Simulation summary

1. La2YAl3O9 (space group Cmmm), +2% biaxial strain in the (001) plane: PBE volume 11.1 Å³/atom
2. α-LiAlO2 (space group R-3m), +1% uniaxial strain along [0001], other dimensions held: rigid-ion Morse (force field) (remark: without LO-TO splitting) top optical phonon 840 cm-1
3. Zn2HfSnO6 (space group P21/c), +3% biaxial strain in the (010) plane: PBEsol mean electron mass 0.26 m_e
4. MgLaYO4 (space group I4mm): PBE volume 13.0 Å³/atom
5. Sn2S3Te (space group R-3m): SevenNet-l3i5 (machine-learned potential) volume 27.1 Å³/atom
6. ScSbI6, sheet: PBEsol electron affinity 3.89 eV
7. HfTi3O8 (space group Pmmm): PW91 hole mass (harmonic mean over directions) 2.393 m_e
8. YIn2N3 (space group P-3m1): MACE-MPA-0 (machine-learned potential) elastic constant C44 67.59 GPa, Poisson's ratio (Hill average) 0.274, longitudinal speed of sound in a polycrystal 5.918 km/s, transverse speed of sound in a polycrystal 3.301 km/s, elastic Debye temperature 457.2 K
9. Be (space group P63/mmc), at 8 GPa: PET-OMAD-S (machine-learned potential) (remark: without LO-TO splitting) top optical phonon 757 cm-1
10. YIn3 (space group Pm-3m), at 10 GPa: PBE (remark: without LO-TO splitting) top optical phonon 197 cm-1
11. alpha-lanthanum metaborate, +2.4% biaxial strain in the (001) plane: PBEsol volume 10.7 Å³/atom; vs experiment: unstrained LaB3O6 (C2/c): volume = 10.53 Å³/atom (diffraction)
12. In2Al3P2As3 (space group R3m): r2SCAN mean electron mass 0.36 m_e
13. HfZr3O8 (space group P-4m2), -1.6% biaxial strain in the (001) plane: PBE hole mass (harmonic mean over directions) 1.224 m_e, energy relative to the unstrained cell 10.28 meV/atom, mean in-plane stress, positive in tension -9.231 GPa
14. Hf2ZrTiO8 (space group P-42m), +1.5% uniaxial strain along [100], other dimensions held: LDA calculated smallest direct gap 3.323 eV
15. AuIn4 (space group C2/m): PBEsol volume 24.1 Å³/atom
16. HfSi2O6 (space group C222): r2SCAN mean electron mass 0.56 m_e
17. HgZn5S6 (space group Pm), on the lattice of HgZn5Se6: LDA calculated band gap 0.90 eV
18. Fe3Pt2Pd3Mn4 (space group P2/m): PBEsol (remark: not the ground state) density of states within about 0.4 eV of the Fermi level 1.115 states/eV per atom, spin polarisation near the Fermi level -14.23 %, largest spin moment on one atom 3.265 μB
19. HfZrTiN3 (space group P-3m1), P-3m1 order with 33% unlike pairs: PET-OMAD-S (machine-learned potential) volume 10.8 Å³/atom
20. NiAs-type chromium monoantimonide: SevenNet-l3i5 (machine-learned potential) volume 20.5 Å³/atom; vs experiment: volume = 19.88 Å³/atom (diffraction)
21. SiGe5N8 (space group Pm), +1.2% biaxial strain in the (001) plane: LDA mean electron mass 0.29 m_e
22. Pt2CuAl6 (space group I4/mmm), +0.75% biaxial strain in the (001) plane: revPBE density of states within about 0.2 eV of the Fermi level 0.368 states/eV per atom
23. MgCdZn2O4 (space group Amm2), -1.2% biaxial strain in the (001) plane: PBE (remark: doubtful) static permittivity 9.6
24. HfZr4N5 (space group C2/m): PBE density of states within about 0.2 eV of the Fermi level 0.342 states/eV per atom